Computed values

When the (10-10) surface plane of rhombohedral IrCo2NiGa4 [R-3m] (3.6 Å thick) is calculated with hybrid DFT (HSE06), the calculated bandgap is 0.0 eV.
When the (110) surface plane of monoclinic Ag4Cu [C2/c] (8.7 Å thick) is calculated with hybrid DFT (HSE06), the calculated bandgap is 0.0 eV.
When the (100) surface of AgSbS2 [Pnma] (12.3 Å film) is calculated with EV93, the calculated bandgap is 0.8 eV. In experiments on bulk AgSbS2 (phase not stated), the band gap is 1.73 eV.
When monoclinic Cu4Al4S4Te3Se [Pm] is calculated with DFT (PBEsol) (remark: doubtful: the gap is so narrow that the bands may be crossed or inverted), the calculated bandgap is 0.1 eV.
We ran r²SCAN-L on orthorhombic AgSe2TaO7 [Cmcm] and found that its calculated bandgap is 2.5 eV. Experiment gives it a band gap of 3.55 eV (powder, 295 K, diffuse reflectance).
When monoclinic Y2Ag2MgGa2 [C2/m] is calculated with hybrid DFT (HSE06), the calculated bandgap is 0.0 eV.
When rhombohedral Rh3Cu [R-3m] is calculated with BEEF-vdW, the calculated bandgap is 0.0 eV.
When the (100) surface plane of monoclinic Pb7Se6Te [C2/m] (13.6 Å thick) is calculated with HISS, the calculated bandgap is 1.5 eV.
We ran hybrid DFT (HSE06) on Fe2Ga [P21/m] and found that its calculated bandgap is 0.0 eV.
We ran DFT (r2SCAN) on the (110) surface plane of tetragonal RuNi2Ga3 [P4/mmm] (8.5 Å thick) and found that its calculated bandgap is 0.0 eV.
We ran HSE06+D3(BJ) on an isolated sheet of orthorhombic NbCoTe2 [Cmce] (1-layer) and found that its calculated bandgap is 0.0 eV.
When the (110) surface plane of tetragonal RuRh2NiAl4 [P4mm] (4.2 Å thick) is calculated with DFT (PBEsol), the calculated bandgap is 0.0 eV.
When the (10-10) surface plane of hexagonal Y6MnSn2 [P-62m] (7.0 Å thick) is calculated with DFT (PBEsol), the calculated bandgap is 0.0 eV.
When the (110) surface plane of tetragonal Ti5Mn4Cu [P4/mmm] (8.4 Å thick) is calculated with DFT (PBEsol), the calculated bandgap is 0.0 eV.
We ran hybrid DFT (HSE06) on the (11-20) surface plane of trigonal V3WAl2C2 [P3m1] (5.8 Å thick) and found that its calculated bandgap is 0.0 eV.
We ran r²SCAN+D3(BJ) on the (100) surface plane of tetragonal Zr4N3 [I4/mmm] (6.8 Å thick) and found that its calculated bandgap is 0.0 eV.
We ran hybrid DFT (HSE06) on the (100) surface plane of tetragonal Co2NiAg [I4/mmm] (5.4 Å thick) and found that its calculated bandgap is 0.0 eV.
We ran hybrid DFT (HSE06) on the (100) surface plane of orthorhombic MgZn4Se4Te [Imm2] (8.2 Å thick) and found that its calculated bandgap is 2.6 eV.
We ran hybrid DFT (HSE06) on the (11-20) surface plane of rhombohedral KClF6 [R-3] (3.7 Å thick) (remark: doubtful) and found that its calculated bandgap is 4.3 eV.
When the (11-20) surface of Cd4HgS2Se3 [R3m] (8.5 Å film) is calculated with HSE12, the calculated bandgap is 2.4 eV.
When the (100) surface of Ag8Sn3 [C2/m] (4.5 Å film) is calculated with HISS, the calculated bandgap is 0.0 eV.
We ran hybrid DFT (HSE06) on the (010) surface plane of monoclinic PtCu2Al [C2/m] (6.9 Å thick) and found that its calculated bandgap is 0.0 eV.
We ran DFT (r2SCAN) on the (010) surface of AgHg2InS4 [Cm] (8.2 Å film) and found that its calculated bandgap is 1.5 eV.
We ran DFT (PBEsol) on the (10-10) surface plane of rhombohedral BaCa6 [R-3] (4.7 Å thick) and found that its calculated bandgap is 0.0 eV.
We ran HSEsol on the (110) surface plane of tetragonal WFe2Al [P4/mmm] (12.1 Å thick) and found that its calculated bandgap is 0.0 eV.
When orthorhombic ScSeCl [Pmmn] is calculated with DFT (r2SCAN), the calculated bandgap is 1.8 eV.
We ran HSE12s on the (110) surface of Ni5As2 [Ibam] (10.3 Å film) and found that its calculated bandgap is 0.0 eV.
When the (010) surface plane of monoclinic La2PtGa [P21/m] (10.8 Å thick) is calculated with SG4, the calculated bandgap is 0.0 eV.
When the (010) surface plane of monoclinic Rb2ZrCl4Br2 [C2/m] (14.5 Å thick) is calculated with HSEsol, the calculated bandgap is 4.5 eV. Experimentally, bulk Rb2ZrCl4Br2 (alloy, Fm-3m) has an optical gap of 3.78 eV (optical band gap).
When the (001) surface plane of orthorhombic LaRhGe2 [Cmcm] (8.7 Å thick) is calculated with r²SCAN+D3(BJ)-ATM, the calculated bandgap is 0.0 eV.
We ran hybrid DFT (HSE06) on the (100) surface plane of tetragonal KNa2VO4 [I-42m] (11.5 Å thick) and found that its calculated bandgap is 5.1 eV.
We ran hybrid DFT (HSE06) on a (100) film of AgZnVO4 (about 8 Å thick) and found that its calculated bandgap is 3.6 eV.